[DD-r²SCANH] sinhalite (AlMgBO₄): calculated energy band gap = 10.51 eV
[r²SCANh] half-Heusler yttrium platinum antimonide: calculated energy band gap = 0.93 eV [measured: band gap 0.16 eV (high-temperature resistivity)]
[HSE06] Cs2ThI6 [P-3m1]: calculated energy band gap = 3.86 eV
[HSE06] CdTl₂Cl₄ [P2₁/m, #11]: calculated energy band gap = 4.43 eV
[r2SCAN] Ga₄Mn [Im3̄m, #229]: calculated energy band gap = 0.00 eV [measured: band gap 0 eV (a metal, no gap)]
[HSE06] HgCl2 [Pnma]: calculated energy band gap = 4.13 eV [measured: optical gap 4.45 eV (300 K, optical absorption edge)]
[HSE06] Zn₃S₂F₂ [I4̄m2, #119]: calculated energy band gap = 3.80 eV
[HSE06] In₂K₂Rb₂O₃ [P1̄, #2]: calculated energy band gap = 1.34 eV